DFT results

We ran LAK on B6N5As (space group Cm, no. 8) (at 12 GPa) and found that its computed E_g is 1.00 eV.
We ran GW (G0W0@PBE) on GeSi3O8 (space group Cmmm) and found that its computed E_g is 6.63 eV.
We ran GW (G0W0@PBE) on monoclinic hafnia (space group P21/c, no. 14) and found that its computed E_g is 5.56 eV. As measured, HfO2 (P21/c) has a band gap of 5.7 eV (monoclinic).
We ran HSE06@PBE on Hf5SiN8 (space group I-4, no. 82) and found that its computed E_g is 2.71 eV.
We ran HSEsol on Ga2AlP2Sb (space group Imm2) (on the lattice of Ga2AlAs2Sb) and found that its computed E_g is 1.19 eV.
We ran WC on MgHgSe2 (space group P3m1, no. 156) and found that its computed E_g is 0.42 eV.
We ran DFT (LDA) on Zr4S5Se3 (space group Pm, no. 6) and found that its computed E_g is 0.00 eV.
When MgGeN2 (space group I-42d) is calculated with HSE06@PBE, the computed E_g is 3.91 eV. When MgGeN2 (Pna21) is measured, the band gap is 4.28 eV (film, optical transmittance).
When HfMoP2 (space group Imm2, no. 44) is calculated with SCAN, the computed E_g is 0.00 eV.
When Ta2NbN3 (space group R32) (+1.6% biaxial strain in the (10-10) plane, other dimensions held) is calculated with DFT-PBEsol, the computed E_g is 0.00 eV.
We ran DFT-PBE on SnGe7 (space group R3m, no. 160) (+1.5% biaxial strain in the (0001) plane) and found that its computed E_g is 0.00 eV. When SnGe7 (alloy, Fd-3m) is measured, the band gap is 0.46 eV (film, 295 K, photoluminescence peak).
We ran DFT-PBE on hexagonal La2O3 (space group P-3m1) (+3% biaxial strain in the (0001) plane, other dimensions held) and found that its computed E_g is 3.63 eV. When unstrained La2O3 (P-3m1) is measured, the band gap is 5.4 eV.